## MgTaNbO6 (P-421m), (100) surface, 7.1 Å film
PBEsol results
CBM depth below vacuum: 5.18 eV

## InAlAsBi (Pm)
r²SCAN results
calculated HOMO-LUMO gap: 0.000 eV

## TiMoS2Te2 (P3m1, trigonal), neutral vacant Ti site (VTi), 24-atom cell, from the pure elements
LDA results
remark: doubtful: it includes the strain energy of another functional's geometry
defect formation energy: 3.61 eV

## 1T-TiSe2 (P-3m1, trigonal), atomically thin sheet, 1 layer
r²SCAN results
calculated energy gap: 0.00 eV
experimental value: TiSe2 (normal phase, 2 trilayers, P-3m1): band gap 0.05 eV (few layers, film, 2 layers, 300 K, ARPES lineshape fitting)

## eta-AuSn4(001) surface (Ccce, orthorhombic), 13.1 Å film
MACE-MPA-0 (machine-learned potential) results
surface formation energy: 0.38 J/m^2

## PdPtSTe (Pmm2, orthorhombic), substitutional Sb on the Te site (SbTe), 25% Sb
PBEsol results
electronic DOS in a window of about ±0.4 eV centered on the Fermi energy: 0.360 states/eV per atom

## B2NP (R3m), (11-20) surface, 7.2 Å film
PBE results
ionization potential: 4.90 eV

## YRu2Si2(100) surface (I4/mmm, tetragonal), 6.2 Å film
PBE results
vacuum work function: 4.42 eV

## rock-salt TiN(001) surface, 10.6 Å film
SCAN results
vacuum work function: 2.83 eV
experimental value: TiN (Fm-3m): work function 3.75 eV

## PdNiSi (P31m), Ga substituting for Si (next to 3 Ni and 6 Pd), 1 in 9
optB88-vdW results
remark: doubtful: it includes the strain energy of another functional's geometry
energy of substitution: 0.18 eV

## SnSSe, atomically thin sheet
WC results
remark: doubtful
ionization potential: 6.07 eV

## TiSi2, thin film exposing the (001) face, about 7 Å thick, with W for the outermost Si
PBEsol results
nearest-neighbor distance averaged over all atoms: 2.559 Å
thickness d from the bottommost to the topmost atom: 5.950 Å
distance from a substituted site to the nearest host atom in the film: 2.598 Å

## CuAu-I Al0.5Ga0.5As
PBEsol results
remark: doubtful: it includes the strain energy of another functional's geometry
excess enthalpy over a mechanical mixture of F-43m AlAs and F-43m GaAs: 4.115 meV/atom

## C-type Y2O3, substitutional Ti on the Y site (TiY) (site 2 of 2), 1 in 16
PBEsol results
M_tot per cell: 1 Bohr magnetons
largest single-site spin moment (m_max): 0.843 Bohr magnetons

## TaWMo5P7 (P3m1, trigonal), neutral vacant Mo site (VMo) (site 3 of 5), 42-atom cell, from the pure elements
r²SCAN results
remark: doubtful: it includes the strain energy of another functional's geometry
defect formation energy: 2.48 eV

## ordered Sn0.75Ge0.25F2 (C2, monoclinic)
PBEsol results
electron effective mass m*: 0.72 m0